| Crystal | Symmetry | System | Functional | Remark | Result | experiment |
|---|---|---|---|---|---|---|
| HfCrC | P3m1 | - | revPBE | - | magnetic moment 0.33 μB/atom | - |
| Tl2SbBr | P-6m2, hexagonal | - | LDA | - | formation enthalpy -0.31 eV/atom | - |
| Si | - | - | GW (G0W0 from PBE) | - | calculated E_g 1.05 eV | band gap 1.1 eV (crystalline) |
| ordered PdNiGe0.5Si1.5 | Pm, monoclinic | -0.5% equibiaxial strain in (001) | PBEsol | - | cell volume per atom 13.5 Å³/atom | - |
| CrMoB4 | P6/mmm, hexagonal | +2.25% [1-100] uniaxial strain | rSCAN | - | calculated E_g 0.00 eV | - |
| HfS2 | P42/nmc, tetragonal | - | PBE | - | crystallographic density D_x 6.568 g cm⁻³; mean nearest-neighbour (NN) spacing 2.528 Å; unit cell dimension a 4.374 Å; c 6.412 Å; mean S-site bond distance (CN = 2) 2.528 Å | HfS2 (hexagonal, P-3m1): density 6 g/cm³ |
| NiCsCl3 | R-3m, rhombohedral | - | LDA | doubtful | formation enthalpy -1.39 eV/atom | - |
| ordered Ba0.5Sr0.5TiO3 | Pmm2, orthorhombic | -0.5% equibiaxial strain in (100) | PBEsol | doubtful: the cells may differ in a second way, such as a distortion that only some of them made, so their differences needn't come from the stated change | unit cell dimension a 3.969 Å; crystallographic density D_x 5.628 g cm⁻³; mean nearest-neighbour (NN) spacing 2.064 Å; shortest O–neighbor distance in the first coordination shell 1.879 Å; longest center-to-vertex distance in the O coordination polyhedron 2.094 Å; lattice strain perpendicular to the (100) planes 0.925 % | - |
| ordered Ge0.125Si0.875 | Pm, monoclinic | - | HSE06 | - | calculated lowest direct band-gap energy E_dir 1.003 eV | - |
| Al5CuW2 | P4/mmm, tetragonal | +1.6% equibiaxial strain in (110) | SCAN | doubtful | density of states within about 0.2 eV of the Fermi energy 0.102 states/eV per atom | - |
| ScB3N4 | C2/m, monoclinic | - | vdW-DF2 | - | formation enthalpy -1.28 eV/atom | - |
| AlSc2N3 | R3, rhombohedral | - | r²SCAN | - | lowest q = 0 optical phonon frequency ν_opt (minus sign if imaginary) 171.8 1/cm | - |
| CaCdSn2 | P4/mmm | +2.4% biaxial strain in the (001) plane, other dimensions held | revTPSS | - | calculated E_g 0.00 eV | - |
| Cd6STe5 | P-4m2, tetragonal | - | PET-MAD-S 1.6 (machine-learned potential) | without LO-TO splitting | highest Γ-point phonon frequency 233 1/cm | - |
| Ni2PdIrSi4 | Pm, monoclinic | +2% equibiaxial strain in (010) | SCAN | - | density of states within about 0.2 eV of the Fermi energy 0.272 states/eV per atom | - |
| AlSc2Y3N6 | Cm, monoclinic | (100) plane strained biaxially by +1.6%, remaining dimensions unchanged | PBEsol | - | calculated lowest direct band-gap energy E_dir 0.491 eV | - |
| AuHF2 | P4/mmm | - | PBE | - | cell volume per atom 15.7 Å³/atom | - |
| ordered W0.25Mo0.75SeTe | P3m1, trigonal | - | PBE+D3(BJ) | - | formation enthalpy -0.42 eV/atom | - |
| IrCo2 | C2/c | - | PBE | - | formation enthalpy 0.01 eV/atom | - |
| ordered W0.5Mo0.5S2 | - | atomically thin sheet, biaxially strained in plane by -1% | r²SCAN | - | reciprocal of the direction-averaged inverse hole effective mass 0.476 mₑ; E_strained − E_unstrained 3.652 meV per atom; mean normal membrane stress (tension positive) -1.916 N/m | - |
| ordered In0.5Al0.5MnSn | P4mm, tetragonal | treated as non-magnetic | PBE | - | calculated E_g 0.00 eV | - |
| GeO2 | C2/c, monoclinic | +1% equibiaxial strain in (001) | PBEsol+D3(BJ) | - | calculated lowest direct band-gap energy E_dir 3.499 eV | unstrained GeO2 (rutile, P42/mnm): band gap 4.68 eV (10 K, optical absorption) |
| CrCdAgF6 | P-31c, trigonal | - | PBE+U | - | calculated E_g sampled on the k-grid (possibly larger than the full-zone gap, set to 0 when less than 0.1 eV) 1.87 eV | - |
| MoTaCN | Cm, monoclinic | keeping the TaNbCN lattice | PBEsol | - | mean nearest-neighbour (NN) spacing 2.197 Å; mean Mo-site bond distance (CN = 6) 2.229 Å | - |